Simulation summary

Compound; Symmetry; Method; Result; experiment
alpha-cristobalite silica; -; GW (G0W0 from r²SCAN); "calculated minimum direct band gap 9.59 eV; QP weight at the VBM 0.82; Z(CBM) 0.89"; SiO2 (P42/mnm): optical gap 8.75 eV (single crystal, 290 K, optical absorption threshold)
Rb₂MgPo₂; Ibam; r²SCAN+rVV10; "hole effective mass along [001] 0.93 m_0; hole effective mass along the b axis 1.9 m_0; a-axis hole mass mh,a 8.7 m_0"; -
Sc2Ir3PtSi4; P-4m2; r²SCAN; calculated VBM–CBM gap 0.00 eV; -
MnTe₆O₁₃; R3̄; HSE06; maximum absolute local magnetic moment on Mn (atomic-sphere integration) 4.24 μ_B; -
PdCuZn; P21/m; r²SCAN; "unscreened Drude plasma frequency ħω_p 7.53 eV; lowest unscreened intraband plasma energy over electric-field directions 7.42 eV; plasmonic quality factor −ε1/ε2 at 633 nm 0.59; αs (opaque sample) 28 %; luminous transmittance of a 10 nm thick film 32 %; width of the hyperbolic frequency range 0.00 eV"; -
In₅I₆ (indium iodide); C2/m; r²SCAN+rVV10; "unscreened plasma frequency 2.01 eV; root mean square (RMS) electron velocity on the Fermi surface 4.19 ×10⁵ m/s; ρλ 53.3 ×10⁻¹⁶ Ω m²; minimum plasma frequency 1.29 eV; ωp,max 2.47 eV; product of resistivity and electron mean free path along the most favourable axis 37.5 ×10⁻¹⁶ Ω m²"; -
intermetallic HfZrPd; I4mm; r²SCAN; "ε2 at 3 eV excluding the intraband (Drude) term 16; ε2 at 5 eV excluding the intraband (Drude) term 13"; -
intermetallic Na₁₀SrSn₁₂; I4̄3m; r²SCAN; r2SCAN gap without SOC 0.94 eV; -
SrNiPu2N4; Cmcm; r²SCAN; "magnitude of e²qQ/h at the Ni site 20.9 MHz; highest Ni NQR frequency 10.8 MHz"; -
SrBi₄Fe₄TiO₁₅; Cm; r²SCAN+U; "average Sr Bader charge 1.64 e; average Bi Bader charge 1.93 e; average Fe Bader charge 1.87 e; average Ti Bader charge 2.31 e; average O Bader charge -1.28 e"; -
MoSbO5; P21/c; r²SCAN+U; "mean Mo Bader volume 10.3 Å³; mean Sb Bader volume 8.8 Å³; mean O Bader volume 13.7 Å³"; -
intermetallic Pd₄Zn₃In₂; C2/m; r²SCAN; atomic volume 15.6 Å3/atom; -
KBiP₄O₁₂; P2₁/c; r²SCAN; bulk elastic modulus 57 GPa; -
C15H19ClO3; P-1; HSE06; calculated VBM–CBM gap 4.47 eV; -
intermetallic CaZnGa; P6₃/mmc; r²SCAN; ρλ along the worst axis 24.6 ×10⁻¹⁶ Ω m²; -
LaRh₂GaSi (lanthanum rhodium gallium silicide); P4/nmm; r²SCAN; "per-atom electron population of the occupied Ga(4s) states 1.1; occupied Ga 4s band center relative to the Fermi level -6.74 eV; per-atom electron population of the occupied Ga(4p) states 2.0; occupied Ga 4p band center relative to the Fermi level -3.34 eV; per-atom electron population of the occupied Si(3p) states 2.7; occupied Si 3p band center relative to the Fermi level -3.72 eV"; -
CsPb₂NpCl₈ (cesium lead neptunium chloride); P1̄; HSE06; calculated VBM–CBM gap 2.86 eV; -
intermetallic SrAu₂ZnSn; I4̄m2; r²SCAN; density of states at the Fermi energy including spin-orbit interaction 0.48 per eV per atom; -
HfRuC; P-62m; r²SCAN; ρλ along the worst axis 62.6 ×10⁻¹⁶ Ω m²; -
intermetallic V₅Cr₄Co; P4/mmm; r²SCAN; bulk elastic modulus 152 GPa; -
intermetallic TiNb₄Ir₅; P4/mmm; r²SCAN; electronic density of states at the Fermi level N(EF) 0.70 per eV per atom; -
FeTi₃(PO₄)₆; R3; HSE06; calculated VBM–CBM gap 0.72 eV; -
Ba2BiRhO6; Fm-3m; r²SCAN; "spectral reflectance R(λ) at 450 nm 38 %; spectral reflectance R(λ) at 550 nm 38 %; spectral reflectance R(λ) at 633 nm 36 %; spectral reflectance R(λ) at 650 nm 35 %"; -
intermetallic LiPt₂Al; I4/mmm; r²SCAN; "lithium electric field gradient (Vzz) -0.03 ×10²¹ V/m²; aluminum electric field gradient (Vzz) -0.59 ×10²¹ V/m²; EFG asymmetry parameter η at the Al site 0.00; magnitude of e²qQ/h at the Al site 2.09 MHz; highest Al NQR frequency 0.626 MHz"; -
C16H10AuN6NaS6; P21/c; r²SCAN+rVV10; "hole effective mass at 6° from [101̄] 2.9 m_0; hole effective mass along the b axis 3.9 m_0; hole eff. mass (22° from ab-plane normal) 4.2 m_0"; -
intermetallic PdAg₂Zn₉; P1̄; r²SCAN; "C44 34.5 GPa; C55 45.1 GPa; C66 40.7 GPa; C14 1.4 GPa; C15 -6.3 GPa; C16 2.5 GPa"; -
CaPd₄P₂ (calcium palladium phosphide); Cmmm; r²SCAN; electronic density of states at the Fermi level N(EF) 0.36 per eV per atom; -
Ti₈GeBi₂; C2/m; r²SCAN; formation energy from the elements -0.24 eV/atom; -
Rb₂LiVBr₆ (rubidium lithium vanadium bromide); C2/m; r²SCAN+U+rVV10; conduction-band effective mass at 2° from the a axis 46 m_0; -
NiRh2Ir; I4/mmm; r²SCAN; "unscreened plasma frequency 4.77 eV; root mean square (RMS) electron velocity on the Fermi surface 3.39 ×10⁵ m/s; ρλ 8.19 ×10⁻¹⁶ Ω m²; minimum plasma frequency 3.76 eV; ωp,max 5.20 eV; product of resistivity and electron mean free path along the most favourable axis 7.13 ×10⁻¹⁶ Ω m²"; -
MgNi2Ga2; P4/mbm; r²SCAN; "real permittivity ε′ at 633 nm -6.3; ε2 at 633 nm 24"; -
IrTe₆Br₃; R3̄c; HSE06; calculated VBM–CBM gap 1.67 eV; -